First-principles data

| compound | symmetry | case | functional | remark | result | observed |
|---|---|---|---|---|---|---|
| ZrTiN(0 0 1) surface | C2/m, No. 12 | film 9.9 angstroms in thickness | r2SCAN+SOC | - | density of states within about 0.2 eV of the Fermi level 0.864 states/eV per atom | - |
| KNa₂Au₃P₂ | R-3m, No. 166 | - | PBEsol | - | elastic constant C44 16.55 GPa; Poisson's ratio (Hill average) 0.326; longitudinal speed of sound in a polycrystal 2.848 km/s; transverse speed of sound in a polycrystal 1.448 km/s; elastic Debye temperature 170.6 K | - |
| Al4TeS5 | Imm2 | - | r2SCAN+D4 | doubtful: it includes the strain energy of another functional's geometry | energy of mixing from Al2S3 and Al2Te3 in the I41md structure -20.27 meV/atom | - |
| gallium monoarsenide | P4₂/mnm, No. 136 | As-site Ge (Ge_As), 1 of 16 replaced | PBEsol | - | substitution energy 1.12 eV | - |
| ordered W₀.₆Mo₀.₄SSe | Cm, No. 8 | 2D sheet, 1L | r2SCAN+D3(BJ) | - | formation energy -0.76 eV per atom | - |
| rock-salt lithium iodide(1 1 0) surface | - | film 8.4 angstroms in thickness | sX-LDA | - | calculated band gap 4.24 eV | bulk LiI (rock salt, Fm-3m): band gap 6.1 eV (mostly low-temperature values) |
| CoRh₄PtNi₂ | Cm, No. 8 | - | PBEsol | - | volume 12.7 Å³ per atom | - |
| chalcopyrite copper aluminum selenide | - | - | HSE06 | - | calculated widest gap near the Fermi level 2.276 eV; calculated gap between filled and empty levels 2.276 eV | band gap 2.71 eV (chalcopyrite) |
| Ca₂PdZn₄Si₃ | P-4m2, No. 115 | Zn-site Ag (Ag_Zn) (site 1 of 3), 1 of 12 replaced | r2SCAN+rVV10 | - | density of states within about 0.4 eV of the Fermi level 0.313 states/eV per atom | - |
| MgCo₂O₃ | Immm, No. 71 | - | PET-OMat-S (machine-learned potential) | not the ground state | volume 9.8 Å³ per atom | - |
| CsY₂TlSe₄(11-20) surface | P-6m2, No. 187 | film 10.3 angstroms in thickness | PBEsol | - | surface energy 0.56 J/m² | - |
| CrIr₅(10-10) surface | P-62m, No. 189 | film 16.2 angstroms in thickness | PBEsol | - | surface energy 3.74 J/m² | - |
| Nb₄Au(1 0 0) surface | C2/m, No. 12 | film 13.4 angstroms in thickness | LDA | - | calculated band gap 0.00 eV | - |
| KClF₆(11-20) surface | R-3, No. 148 | film 3.7 angstroms in thickness | PET-MAD-S 1.6+D3(BJ) (machine-learned potential) | - | surface energy 0.18 J/m² | - |
| InSbSe₃(1 0 0) surface | Pnma, No. 62 | film 10.1 angstroms in thickness | HLE17 | - | calculated smallest direct gap 1.181 eV | bulk InSbSe3 (Pnma): band gap 0.92 eV (optical measurement) |
| CaMgCu | Pbcm, No. 57 | Mg-site Al (Al_Mg), 1 of 8 replaced | r2SCAN+D3(BJ) | - | density of states within about 0.4 eV of the Fermi level 0.474 states/eV per atom | - |